TiMo2AlC2 MAX phase / PBEsol / density 6.78 g/cm³ / states at Fermi level 0.48 per eV per atom
Li2MoO4 [Fd-3m] / HSE06 / theoretical least direct gap 5.49 eV
rhombohedral Sr3MoO6 [R-3, rhombohedral] / r2SCAN / net magnetic moment 0.00 μB/atom
orthorhombic K2PtAs2 [Cmcm, orthorhombic] / r2SCAN+rVV10 / density 5.28 g/cm³ / energy above competing phases 182 meV/atom / cohesive energy 3.24 eV/atom / states at Fermi level 0.69 per eV per atom
orthorhombic ZrOsBe [Pnma, orthorhombic], wavelength: 450, thickness: 10 / PBEsol, for the best-conducting or the mean polarisation / energy of the lowest plasmon for the best-conducting or the mean polarisation 20.37 eV
tetragonal PdBi2 [I4/mmm, tetragonal] / r2SCAN, for the best-conducting or the mean polarisation / energy of the lowest plasmon for the best-conducting or the mean polarisation 13.69 eV
cubic SrPb2O3 [P213, cubic] / r2SCAN / mean electron effective mass 0.61 m_e
orthorhombic K3YB2O6 [Pbcn, orthorhombic] / a learned potential, quasi-harmonic to first order, on a structure that the potential relaxed and DFT didn't / mean linear thermal expansion at 300 K by a learned potential 5.4 10⁻⁶/K / mean linear thermal expansion from 300 to 1000 K by a learned potential 6.6 10⁻⁶/K / mean Grüneisen parameter at 300 K by a learned potential 0.52 / thermal pressure coefficient at 300 K by a learned potential 1.05 MPa/K / thermal expansion along a at 300 K by a learned potential 17.1 10⁻⁶/K / thermal expansion along b at 300 K by a learned potential 1.3 10⁻⁶/K
orthorhombic PdP4S5 [Pbca, orthorhombic] / r2SCAN+rVV10 / volume 24.9 Å³/atom
HfGeSi [Cmcm] / r2SCAN / theoretical band gap 0.00 eV
half-Heusler LiCdAs / HSE06 / theoretical band gap 0.74 eV
ThCr2Si2-type BaPd2As2 [I4/mmm, tetragonal] / r2SCAN, for the best-conducting or the mean polarisation / energy of the lowest plasmon for the best-conducting or the mean polarisation 3.01 eV
cubic CaH2F2 [Pa-3, cubic] / r2SCAN / net magnetic moment 0.00 μB/atom
monoclinic K3CuAu2As2 [C2/m, monoclinic] / r2SCAN / net magnetic moment 0.00 μB/atom
PbLaLuS4 [Pnma] / r2SCAN (remark: without LO-TO splitting) / highest zone-center phonon frequency 307 cm-1
rhombohedral indium trifluoride [R-3c, rhombohedral] / HSE06 / volume 16.5 Å³/atom; vs experiment: volume = 15.19 Å³/atom (diffraction)